CoAgK2F6 [Fm-3m] (+1% biaxial strain in the (001) plane) was studied in DFT (PBEsol) (remark: doubtful: the cells may differ in a second way, such as a distortion that only some of them made, so their differences needn't come from the stated change), where its magnetic moment equals 0.34 Bohr magnetons per atom. Within GFN1-xTB (tight binding), fluorite-type CoSi2 (+1.6% biaxial strain in the (001) plane, other dimensions held) is found to have an energy relative to the unstrained structure of 7.736 meV per atom and a mean in-plane stress σ∥ (positive = tensile) of 5.321 GPa. AlRuLa2O6 [P4/mmm] (at 12 GPa) was studied in DFT (PBEsol), where its unit-cell edge length a equals 3.789 Å, its cell length c equals 7.573 Å, its mass density equals 7.665 g/cc, its mean nearest-neighbour distance equals 2.025 Å, its minimum distance from Al to its nearest neighbors equals 1.818 Å and its distance from Al to its farthest first-shell neighbor equals 1.895 Å. AlGa2As2Sb [P3m1] was studied in DFT-LDA, where its V/N equals 24.1 A^3/atom. Within PET-OMat-S (machine-learned potential), Ti2ZrHf3N6 [P-1] (+1.6% biaxial strain in the (001) plane, other dimensions held) is found to have an energy relative to the unstrained structure of 9.598 meV per atom and a mean in-plane stress σ∥ (positive = tensile) of 8.337 GPa. ordered Ta0.5Nb0.5O2 [Pmn21] was studied in r2SCAN meta-GGA (remark: doubtful: it includes the strain energy of another functional's geometry), where its formation energy from the elements equals -2.79 eV atom⁻¹. Within DFT (PBEsol), Ti2Hf4CN5 [P-3m1] is found to have a V/N of 10.9 A^3/atom. Within DFT (PBEsol), Ge6SSe3Te2 [Cm] is found to have a lowest optical phonon frequency at Γ (imaginary shown as negative) of 41.17 cm⁻¹. Within DFT (PBEsol), HfPbBa2O6 [Fm-3m] is found to have a formation energy from the elements of -2.67 eV atom⁻¹. CuAgLa2As4 [P-4m2] was studied in DFT (PBE), where its near-Fermi-level density of states (DOS, window half-width ≈ 0.2 eV) equals 0.231 states/eV per atom. Within DFT (PBE), ordered GeS1.75Se0.25 [R3m] is found to have a V/N of 20.6 A^3/atom. Experiment gives H2NiO2 (P-3m1) a volume of 7.80 Å³/atom (293 K, diffraction). Within LDA+U, H2NiO2 [P-3m1] is found to have a V/N of 7.0 A^3/atom. Within vdW-DF2, NiPdGeSi [Pmn21] is found to have a near-Fermi-level density of states (DOS, window half-width ≈ 0.2 eV) of 0.263 states/eV per atom. Within AM05, Hf2TiSiO8 [I-4m2] (-2.4% uniaxial strain along [110]) is found to have a V/N of 11.3 A^3/atom. Within MACE-MPA-0 (machine-learned potential), Nb3HfO8 [Pmmm] is found to have a lowest optical phonon frequency at Γ (imaginary shown as negative) of 33.03 cm⁻¹. Within PBE+D3(BJ), WVSSe3 [P3m1] (+3% biaxial strain in the (0001) plane, other dimensions held) is found to have a magnetic moment of 0.15 Bohr magnetons per atom. Within DFT-LDA, VReS3Se [P3m1] (on the lattice of MoReS3Se) is found to have a magnetic moment of 0.00 Bohr magnetons per atom. ordered InP0.5As0.5 [I-42d] (+1.6% biaxial strain in the (100) plane) was studied in GFN1-xTB (tight binding), where its V/N equals 27.5 A^3/atom. Within DFT (PBEsol), fcc Cd is found to have a near-Fermi-level density of states (DOS, window half-width ≈ 0.2 eV) of 0.350 states/eV per atom, an elastic stiffness c11 of 86.52 GPa, an elastic stiffness c12 of 47.91 GPa and an elastic stiffness c44 of -4.71 GPa. ScPb2BiO6 [Fm-3m] was studied in MACE-MPA-0 (machine-learned potential), where its lowest optical phonon frequency at Γ (imaginary shown as negative) equals -181.7 cm⁻¹. ordered Zn0.25Cd0.75Te [P-43m] was studied in PBE+D3(BJ), where its calculated band gap equals 0.82 eV. 1T-TaSe2 [P-3m1] (-2.25% biaxial strain in the (0001) plane, other dimensions held) was studied in PBE+D3(BJ), where its near-Fermi-level density of states (DOS, window half-width ≈ 0.2 eV) equals 0.444 states/eV per atom, its mean carrier speed at the Fermi energy equals 6.462 10⁵ m/s, its energy relative to the unstrained structure equals 12.97 meV per atom and its mean in-plane stress σ∥ (positive = tensile) equals -4.352 GPa. Experimentally, unstrained K2SeBr6 (Fm-3m) has a volume of 30.91 Å³/atom (diffraction). K2SeBr6 [Fm-3m] (-2% uniaxial strain along [111]) was studied in MACE-MPA-0+D3(BJ) (machine-learned potential), where its V/N equals 31.9 A^3/atom. Sc2In2BN5 [Cm] was studied in DFT (PBE) (remark: doubtful: it includes the strain energy of another functional's geometry), where its formation energy from the elements equals -0.55 eV atom⁻¹.